Calculated properties

Q: What does PBEsol+SOC give for hexagonal aluminum boride AlB2 (P6/mmm, No. 191)?
A: The volume is 8.5 Å³/atom.

Task: estimate the r2SCAN result for orthorhombic Sr2CaMgPb2 intermetallic (Pmc2_1, No. 26) (superlattice period 1 + 1).
Answer: volume 33.1 Å³/atom

Q: What does r2SCAN give for orthorhombic Au4CuIn intermetallic (Cmmm, No. 65)?
A: The volume is 17.3 Å³/atom.

Q: What does PBEsol give for NbVC2 (Pmmm) (3 + 3 superlattice)?
A: The volume is 9.9 Å³/atom.

Q: What does LDA give for tetragonal AgAu intermetallic (P4/nmm, No. 129) (superlattice period 2 + 2)?
A: The volume is 16.6 Å³/atom.

Task: estimate the SevenNet-0 (machine-learned potential) result for monoclinic Ba2BiSbO6 (Cm, No. 8) (superlattice period 2 + 2).
Answer: volume 16.5 Å³/atom
Measurements on Ba2BiSbO6 (R-3) find a volume of 15.66 Å³/atom (diffraction).

Q: What does MS2 give for tetragonal MnCo3Ga4 intermetallic (P4/mmm, No. 123) (remark: doubtful)?
A: The volume is 12.0 Å³/atom.

Task: estimate the HSE06 result for L12 VIr3.
Answer: volume 13.6 Å³/atom
Experiment gives it a volume of 13.83 Å³/atom (diffraction).

Task: estimate the r2SCAN result for trigonal Fe2Ga intermetallic (P-3m1, No. 164).
Answer: volume 12.4 Å³/atom

Task: estimate the r2SCAN result for rhombohedral scandium niobium nitride ScNbN2 (R3m, No. 160).
Answer: volume 11.0 Å³/atom

Q: What does PBEsol give for Mg4NiPdAl2 (P-6m2) (3 + 3 superlattice)?
A: The volume is 17.2 Å³/atom.

Task: estimate the PET-OMAD-S (machine-learned potential) result for Ta4Nb2Mo3W3 (R-3m) (1 + 1 superlattice).
Answer: volume 17.1 Å³/atom

Q: What does SOGGA11 give for tetragonal CeCoGeH (P4/nmm, No. 129)?
A: The volume is 14.6 Å³/atom.
When it is measured, the volume is 15.78 Å³/atom (diffraction).

Task: estimate the PET-OMat-S (machine-learned potential) result for tetragonal Rh3Mg2In intermetallic (P4/mmm, No. 123).
Answer: volume 15.8 Å³/atom

Task: estimate the PBEsol result for orthorhombic Sc2AgMg intermetallic (Cmcm, No. 63).
Answer: volume 20.6 Å³/atom

Q: What does r2SCAN give for orthorhombic barium copper oxide Ba2CuO3 (Immm, No. 71)?
A: The volume is 17.0 Å³/atom.

Task: estimate the PBEsol result for monoclinic BaCaSTe (P2_1/m, No. 11).
Answer: volume 31.2 Å³/atom

Q: What does Stillinger-Weber (force field) give for monoclinic Cd3Zn3S2Te4 (Pm, No. 6)?
A: The volume is 27.9 Å³/atom.

Task: estimate the r2SCAN result for orthorhombic MoCrNi intermetallic (Imma, No. 74).
Answer: volume 12.4 Å³/atom

Task: estimate the LDA result for rhombohedral niobium sulfide NbS2 (R3m, No. 160).
Answer: volume 17.7 Å³/atom

Task: estimate the CHGNet 0.3.0 (machine-learned potential) result for rhombohedral potassium iron ruthenium oxide K2FeRuO6 (R-3m, No. 166) (superlattice period 2 + 2).
Answer: volume 12.7 Å³/atom

Q: What does PBEsol give for tetragonal HfZrNi2Au2Si4 (P-4m2, No. 115) (superlattice period 2 + 2)?
A: The volume is 15.0 Å³/atom.

Q: What does PET-OMat-S (machine-learned potential) give for tetragonal CrNi3 intermetallic (P4/mmm, No. 123)?
A: The volume is 10.8 Å³/atom.

Task: estimate the TM result for cubic Mo6RhGa intermetallic (Pm-3, No. 200).
Answer: volume 15.1 Å³/atom